DFT results

MgBi2Te4 (R-3m)
functional: DFT-LDA
remark: doubtful: it includes the strain energy of another functional's geometry
E_f: -0.38 eV/atom

Na2AgTlBr2Cl4 (P1)
functional: DFT (PBEsol)
polycrystalline transverse sound velocity: 1.319 km s⁻¹
Debye temperature (elastic): 149.5 K

K2NiCl4 (P4/mmm)
functional: DFT-LDA
remark: doubtful
hole effective mass mh* harmonically averaged over directions: 4.420 m0

Ir3Ni2 (C2/m)
functional: hybrid DFT (HSE06)
density of states within about 0.2 eV of the Fermi energy: 0.603 states/eV per atom

L12 NbCo3 (Pm-3m)
functional: DFT (PBEsol)
volume: 11.5 A^3/atom

Ba3VSe5 (I4/mcm)
functional: MACE-MPA-0+D3(BJ) (machine-learned potential)
GH: 22.19 GPa
polycrystalline Young's modulus (Hill): 55.85 GPa
elastic stiffness c11: 58.27 GPa
elastic stiffness c12: 24.55 GPa
elastic stiffness c13: 30.47 GPa
elastic stiffness c33: 60.65 GPa

Au3CuCl4 (I-42m)
functional: DFT (PBEsol)
mass per unit volume: 7.087 g cm⁻³
mean nearest-neighbour distance: 2.376 Å
unit-cell edge length a: 5.733 Å
cell length c: 11.35 Å
mean distance d_avg of the 4 nearest atoms from the Au site: 2.549 Å

strontium disulfide (Immm), at the lattice parameters of BaS2
functional: N12
remark: without LO-TO splitting
ω_max(Γ): 475 cm-1
expt.: SrS2 (C2/c): highest zone-centre phonon 474 cm⁻¹ (nanostructure, Raman)

RbTaO3 (Pm-3m), on the lattice of KTaO3
functional: DFT (r2SCAN)
calculated lowest direct bandgap: 3.023 eV

Sc2RuMg (P4/mmm), at 1.5 GPa
functional: hybrid DFT (HSE06)
lowest zone-centre optic mode frequency (negative when imaginary): 148.0 cm-1

K2NaCuF6 (Fm-3m)
functional: DFT (PBEsol)
max. atomic spin moment ms: 1.131 μ_B

TaN (P63/mmc)
functional: r2SCAN+rVV10
calculated band gap Eg: 0.00 eV
expt.: TaN (ε, hexagonal B35): band gap 0 eV (a metal, no gap)

Mn3InC (Pm-3m)
functional: DFT-LDA
net magnetization: 1.26 μB/atom

Hf4PtAg (P4/mmm)
functional: hybrid DFT (HSE06)
E_f: -0.46 eV/atom

MgHg4S4Se (R3m)
functional: mBJ
hole effective mass mh* harmonically averaged over directions: 0.333 m0

LaYV2O8 (I-4), -1% isotropic strain within the (100) plane
functional: mBEEF
calculated lowest direct bandgap: 3.271 eV

rock-salt gallium telluride (Fm-3m)
functional: DFT (PBEsol)
remark: without LO-TO splitting
ω_max(Γ): 91 cm-1
expt.: GaTe (C2/m): highest zone-centre phonon 284 cm⁻¹ (Raman scattering)

YCuGa2Al4 (P4/mmm)
functional: SCAN+rVV10
volume: 17.4 A^3/atom

La3CuSnSe7 (P6_3), -2.4% isotropic strain within the (0001) plane
functional: DFT (r2SCAN)
remark: without LO-TO splitting
ω_max(Γ): 248 cm-1

Na2AlGaS3Te (P1)
functional: vdW-DF3-opt2
CBM effective mass: 0.26 m0

CuZn5 (R32)
functional: HISS
volume: 13.9 A^3/atom

BiSeBr (P63mc)
functional: r2SCAN+D3(BJ)
lowest zone-centre optic mode frequency (negative when imaginary): 18.17 cm-1

BaGa2Se4 (Cccm)
functional: DFT (PBEsol)
volume: 28.1 A^3/atom

InAl3As4 (R3m)
functional: GW (G0W0@PBEsol)
calculated band gap Eg: 1.47 eV

Cu2MnSiSe4 (I-42m)
functional: optB88-vdW
net magnetization: 0.62 μB/atom

Sc2HfPt3 (Immm)
functional: DFT (r2SCAN)
E_f: -1.29 eV/atom

Ti4Mo3Pt (Pmmm)
functional: MACE-MPA-0 (machine-learned potential)
GH: 48.05 GPa
polycrystalline Young's modulus (Hill): 131.1 GPa
Poisson's ratio νH in the Hill approximation: 0.364
polycrystalline longitudinal sound velocity: 5.022 km s⁻¹
polycrystalline transverse sound velocity: 2.324 km s⁻¹
Debye temperature (elastic): 311.0 K

ZrHf2S2Se4 (P-3m1)
functional: r2SCAN+rVV10
E_f: -1.66 eV/atom

InGa4AlP6 (P3m1)
functional: DFT (r2SCAN)
low-frequency dielectric constant: 11.3

AgAuCuTaTe4 (P222)
functional: HISS
volume: 30.8 A^3/atom

AlInS3 (Cc)
functional: WC
remark: doubtful: it includes the strain energy of another functional's geometry
E_f: -0.79 eV/atom

Hf3TiRh4P4 (P-43m), on the lattice of Hf3TiRh4As4
functional: hybrid DFT (HSE06)
lowest zone-centre optic mode frequency (negative when imaginary): 107.0 cm-1